NaYO2 (C2/c): calculated and measured properties

Volume
- calculated, HSE06 hybrid DFT: 13.59 Å³/atom
- calculated, the RPA on the volume (on r²SCAN's orbitals): 13.68 Å³/atom
- calculated, DFT (PBE): 13.93 Å³/atom
- calculated, r2SCAN meta-GGA: 13.58 Å³/atom
- measured: 13.62 Å³/atom (diffraction)